Computed values

* zincblende cadmium oxide, (001) in-plane biaxial strain of +1.5%: LAK (remark: doubtful: the differences between the cells may be largely numerical noise or rounding) lowest optical phonon at the zone centre (negative if imaginary) 322.0 cm⁻¹
* Cs4SeS4 (P-43m): PBEsol lowest optical phonon at the zone centre (negative if imaginary) 27.29 cm⁻¹, mean electronic relative permittivity 4.400, long-wavelength refractive index (mean over directions) 2.098, birefringence (extraordinary less ordinary index) 0.000
* ordered Zr0.75Hf0.25O2 (P-4m2): PBEsol (remark: without LO-TO splitting) top optical phonon 652 cm-1
* Hf4Ti3N7 (R-3m), +4.5% uniaxial strain along [0001]: r2SCAN density of states within about 0.4 eV of the Fermi level 0.357 states/eV per atom, energy relative to the unstrained cell 24.45 meV/atom, uniaxial stress, positive in tension 16.19 GPa
* ordered Pb3WO5Br1.5Cl0.5 (Amm2): PBE volume 20 Å³/atom
* TiPdSi2 (P2_1/m), (100) in-plane biaxial strain of +2.4%: PET-OMAD-S (machine-learned potential) volume 15 Å³/atom
* ScInAl2O6 (R3): PBEsol lowest optical phonon at the zone centre (negative if imaginary) 170.0 cm⁻¹, mean electronic relative permittivity 4.214, long-wavelength refractive index (mean over directions) 2.053, birefringence (extraordinary less ordinary index) -0.071
* ordered In0.5Al0.5Sb0.5As0.5 (P3m1): PET-OMAD-S (machine-learned potential) volume 28 Å³/atom
* Cu5FeSe6 (P3m1), (0001) in-plane biaxial strain of +3%: PBEsol (remark: doubtful) energy relative to the unstrained cell 9.823 meV/atom
* Sn3Pb3C4Ge2 (P3m1): LDA volume 21 Å³/atom
* ordered InTe0.25Se0.5S0.25 (Cm): PBE volume 30 Å³/atom
* Cu (copper), external pressure of 2.5 GPa: PBE density of states within about 0.2 eV of the Fermi level 0.295 states/eV per atom, mean Fermi velocity 10.95 10⁵ m/s
* InGa3Al2P2As4 (P1): PET-OMAD-S (machine-learned potential) energy relative to the P1 order with 50% unlike pairs 1.251 meV/atom
* HfMoO4 (P4/mmm): PBEsol (remark: not the ground state) net moment 0.3 μB/atom
* LaLuAl2O6 (P4/mmm), at 4 GPa: PBE calculated band gap 3.3 eV
* MnS2 (manganese disulfide) (R-3m): PET-OMat-S (machine-learned potential) (remark: doubtful: it includes the strain energy of another functional's geometry) energy relative to the pyrite structure -70.28 meV/atom
* CdMgTe2 (P3m1), +0.8% biaxial strain in the (0001) plane: PBE+D3(BJ) mean electron mass 0.12 m_e
* hexagonal manganese antimonide, FM: PBE density of states within about 0.4 eV of the Fermi level 0.692 states/eV per atom, spin polarisation near the Fermi level -16.61 %, largest spin moment on one atom 3.125 μB; vs experiment: MnSb (P63/mmc): ordered moment = 3.3 μB (powder, for Mn, 293 K, form factor extrapolated to H = 0, neutron diffraction)
* AgInTe2 (silver indium telluride) (P4/mmm): PBE density 7.123 g/cm³, mean distance to the nearest neighbour 3.011 Å, lattice constant a 4.301 Å, lattice constant c 6.022 Å, shortest distance from Ag to another atom 3.011 Å; vs experiment: AgInTe2 (chalcopyrite, I-42d): density = 6.12 g/cm³ (X-ray)
* GeSi2N4 (P2_1/m), shear strain of +3% between the [010] and [100] directions: PBE0@PBE calculated smallest direct gap 5.888 eV
* AlScHf2O7 (C2): RPBE mean electron mass 2.10 m_e
* GaAlP2 (P3m1): LDA (remark: without LO-TO splitting) top optical phonon 442 cm-1
* ZnTe (F-43m): PBEsol volume 28 Å³/atom; vs experiment: volume = 28.08 Å³/atom (diffraction)
* AgNbS3 (R3c): PBEsol lowest optical phonon at the zone centre (negative if imaginary) 41.89 cm⁻¹
* BaPbZr2O6 (Amm2), +2.4% biaxial strain in the (001) plane, other dimensions held: HSE06@PBE calculated smallest direct gap 4.881 eV
* ordered ScGa0.5Al0.5O3 (R3): revTPSS calculated smallest direct gap 4.904 eV
* hcp Co (P63/mmc): revPBE volume 11 Å³/atom; vs experiment: volume = 11.07 Å³/atom (diffraction)
* In2GaSe3, sheet: WC mean electron mass 0.17 m_e
* Sr3Nb2TiO9 (P-3m1), uniaxial strain ε = +0.75% along [0001]: MACE-MPA-0 (machine-learned potential) volume 13 Å³/atom
* ordered InSe0.5S0.5 (Pmn2_1): PBE hole mass (harmonic mean over directions) 0.640 m_e
* AgNi2Al (P3m1), -1.2% biaxial strain in the (10-10) plane: PBE lattice constant c 8.262 Å, density 7.774 g/cm³, mean distance to the nearest neighbour 2.510 Å, shortest distance from Al to its first shell of neighbours 2.429 Å, longest distance from Al to its first shell of neighbours 2.806 Å, strain normal to the (10-10) plane 1.216 %
* LaNi2B2C (lanthanum nickel borocarbide) (I4/mmm): PBE density of states within about 0.2 eV of the Fermi level 0.385 states/eV per atom, Drude plasma energy (mean over directions) 4.565 eV, Drude plasma energy (in the basal plane) 4.875 eV, Drude plasma energy (along c) 3.872 eV, resistivity times mean free path, ρλ (mean over directions) 12.01 10⁻¹⁶ Ω m², resistivity times mean free path, ρλ (in the basal plane) 10.16 10⁻¹⁶ Ω m²